Task: estimate the DFT (LDA) result for TiCaF₆ in #225 (remark: doubtful: it includes the strain energy of another functional's geometry).
Answer: enthalpy of formation -3.8 eV atom⁻¹

Q: What does hybrid DFT (HSE06) give for SnZn₂GeO₆ in #146?
A: The min. optical phonon freq. at Γ (imag. as negative) is 115.5 cm^-1.

Q: What does optB88-vdW give for MgSiF₆ in #225?
A: The me* is 0.56 m0.

Task: estimate the HSE12s result for Cu₃Ni in #221 (fixed NiPt₃ cell).
Answer: magnetic moment 0.4 μ_B/atom

Q: What does r2SCAN+SOC give for Ga₂ScLa₂ in #71?
A: The average volume per atom is 27 Å^3/atom.

Task: estimate the DFT (PBEsol) result for Zn2InGa3O8 in R-3m.
Answer: min. optical phonon freq. at Γ (imag. as negative) 100.8 cm^-1, relative permittivity εr (electronic contribution, averaged over directions) 4.417, orientationally averaged refractive index in the long-wavelength limit 2.102 and birefringence n∥ − n⊥ relative to the optic axis 0.035

Q: What does PET-OMat-S (machine-learned potential) give for HgMg₂N₂ in #139 (remark: without LO-TO splitting)?
A: The ω_max(Γ) is 624 cm^-1.

Task: estimate the hybrid DFT (HSE06) result for MgHgSe₂ in #26 ((001) biaxial strain, ε = +3.6%).
Answer: average volume per atom 29 Å^3/atom

Task: estimate the PET-OMAD-S (machine-learned potential) result for MoNb₄ in #87.
Answer: incompressibility 167 GPa

Q: What does GLLB-SC give for M'-YTaO4 in P2/c (+2% biaxial strain in the (100) plane, other dimensions held)?
A: The calculated smallest valence-to-conduction band gap at the same k-point is 7.045 eV.
In the lab, unstrained YTaO4 (C2/c) shows an optical gap of 5.0 eV (single crystal, absorption edge from Tauc plots of polarized transmittance).

Q: What does Hartree-Fock give for KNO₂ in #44?
A: The average volume per atom is 20 Å^3/atom.
In experiments on KNO2 (Cm), the volume is 18.41 Å³/atom (diffraction).

Q: What does DFT (r2SCAN) give for Ge₃Sn₂C₃ in #42?
A: The min. optical phonon freq. at Γ (imag. as negative) is 113.6 cm^-1.